Within PET-MAD-S 1.6 (machine-learned potential), rhombohedral ordered AlP₀.₅Sb₀.₅ in R3m (remark: without LO-TO splitting) is found to have an ω_max(Γ) of 409 1/cm.

rock-salt silver chloride in Fm3̄m was studied in PET-OMat-S (machine-learned potential) (remark: without LO-TO splitting), where its ω_max(Γ) equals 95 1/cm. In the lab, it shows a highest zone-centre phonon of 105 cm⁻¹ (290 K, far-infrared reflection).

Within MACE-MPA-0 (machine-learned potential), cubic GaNiPtRe in F4̄3m (remark: not the ground state; without LO-TO splitting) is found to have an ω_max(Γ) of 164 1/cm.

Within MACE-MPA-0 (machine-learned potential), Pd5CaSe in P4/mmm (remark: without LO-TO splitting) is found to have an ω_max(Γ) of 200 1/cm.

SnSi3O8 in P3 was studied in rigid-ion Morse (force field) (remark: without LO-TO splitting), where its ω_max(Γ) equals 1082 1/cm.

orthorhombic Co₃Fe₂Ni₃ in Fmmm was studied in EAM (force field) (remark: without LO-TO splitting), where its ω_max(Γ) equals 312 1/cm.

cubic CsSb₂ in Fd3̄m was studied in PET-OMAD-S (machine-learned potential) (remark: without LO-TO splitting), where its ω_max(Γ) equals 96 1/cm.

rock-salt titanium nitride ([111] axis strained uniaxially by -3.6%) was studied in GFN1-xTB (tight binding) (remark: without LO-TO splitting), where its ω_max(Γ) equals 300 1/cm.

rhombohedral B₂NP in R3m ((0001) biaxial strain, ε = -2%) was studied in DFT-PBE (remark: without LO-TO splitting), where its ω_max(Γ) equals 986 1/cm.

orthorhombic magnesium aluminate (MgAl₂O₄) in Imma ((010) biaxial strain, ε = -1.2%) was studied in PET-OMat-S (machine-learned potential) (remark: without LO-TO splitting), where its ω_max(Γ) equals 753 1/cm. As measured, unstrained MgAl2O4 (cubic spinel, Fd-3m) has a highest zone-centre phonon of 768 cm⁻¹ (single crystal, confocal Raman).

HfZrO4 in Cmmm (+2% uniaxial strain along [100]) was studied in DFT-PBEsol (remark: without LO-TO splitting), where its ω_max(Γ) equals 768 1/cm.

Within MACE-MPA-0 (machine-learned potential), trigonal ClMn₂Sb in P3m1 (remark: doubtful: it relaxed to a cell whose proportions differ from the given one's by over 8%; without LO-TO splitting) is found to have an ω_max(Γ) of 203 1/cm.

trigonal ordered Mg₀.₅Zn₀.₅O in P3m1 ((0001) biaxial strain, ε = +1.6%) was studied in RPBE (remark: without LO-TO splitting), where its ω_max(Γ) equals 500 1/cm.

TiTaN2 in I41/amd was studied in DFT-PBE (remark: without LO-TO splitting), where its ω_max(Γ) equals 569 1/cm.

orthorhombic CHf₂O₆ in C222 was studied in DFT-PBEsol (remark: without LO-TO splitting), where its ω_max(Γ) equals 1134 1/cm.

trigonal mercuric oxide (HgO) in P3₂21 ([11̄00] axis strained uniaxially by +1.5%) was studied in r2SCAN+D3(BJ)-ATM (remark: without LO-TO splitting), where its ω_max(Γ) equals 594 1/cm.

A two-dimensional structure of zirconium diselenide (ZrSe₂) was studied in DFT-r2SCAN (remark: without LO-TO splitting), where its ω_max(Γ) equals 260 1/cm.

monoclinic AsIn₆P₅ in Cm was studied in MACE-MPA-0 (machine-learned potential) (remark: without LO-TO splitting), where its ω_max(Γ) equals 406 1/cm.

Within PET-OMAD-S (machine-learned potential), HgSiN2 in R3m (remark: without LO-TO splitting) is found to have an ω_max(Γ) of 1046 1/cm.

Within PET-OMAD-S+D3(BJ) (machine-learned potential), a sheet of PtSe2 (remark: without LO-TO splitting) is found to have an ω_max(Γ) of 240 1/cm.

orthorhombic MoO₉W₂ in Cmmm was studied in DFT-PBE (remark: without LO-TO splitting), where its ω_max(Γ) equals 937 1/cm.

Within DFT-PBEsol, trigonal CaMg₂Sb₂ in P3̄m1 ((0001) plane strained biaxially by +1.5%, remaining dimensions unchanged) (remark: without LO-TO splitting) is found to have an ω_max(Γ) of 238 1/cm.

NaNO2 in Imm2 (+1.6% uniaxial strain along [001], other dimensions held) was studied in MACE-MPA-0+D3(BJ) (machine-learned potential) (remark: without LO-TO splitting), where its ω_max(Γ) equals 1321 1/cm. Experimentally, unstrained NaNO2 (ferroelectric, Imm2) has a highest zone-centre phonon of 1320 cm⁻¹ (298 K, nu1 internal mode, A1; only TO frequencies listed).

Na4SiCS6 in C2 was studied in PET-OMat-S+D3(BJ) (machine-learned potential) (remark: without LO-TO splitting), where its ω_max(Γ) equals 897 1/cm.

Within PET-OMat-S (machine-learned potential), trigonal AlN₃ScY in P3m1 (remark: without LO-TO splitting) is found to have an ω_max(Γ) of 649 1/cm.

Within DFT-PBEsol, a two-dimensional structure of BiSbTe₃ (in-plane εxx = εyy = +1%) (remark: without LO-TO splitting) is found to have an ω_max(Γ) of 166 1/cm.

Within PET-OMAD-S (machine-learned potential), Cs2LiAlI6 in P4/mmm (remark: without LO-TO splitting) is found to have an ω_max(Γ) of 328 1/cm.

Within DFT-PBEsol, trigonal ordered Ga₀.₅Al₀.₅N in P3m1 ([11̄00] axis strained uniaxially by +1.5%) (remark: without LO-TO splitting) is found to have an ω_max(Γ) of 695 1/cm.

trigonal N₃Sc₂Y in P3̄m1 was studied in DFT-PBE (remark: without LO-TO splitting), where its ω_max(Γ) equals 605 1/cm.

Within MACE-MPA-0 (machine-learned potential), monoclinic ordered Ge₀.₂₅Sn₀.₅Si₀.₂₅O₂ in C2/m (remark: without LO-TO splitting) is found to have an ω_max(Γ) of 779 1/cm.

Within PET-OMat-S (machine-learned potential), chalcopyrite silver indium selenide in I4̄2d ((001) plane strained biaxially by +2%, remaining dimensions unchanged) (remark: without LO-TO splitting) is found to have an ω_max(Γ) of 181 1/cm. Experiment gives unstrained AgInSe2 (I-42d) a highest zone-centre phonon of 219 cm⁻¹ (single crystal, polarised far-infrared reflectivity at room temperature).

hexagonal MoP₂V in P6̄m2 was studied in MACE-MPA-0 (machine-learned potential) (remark: without LO-TO splitting), where its ω_max(Γ) equals 394 1/cm.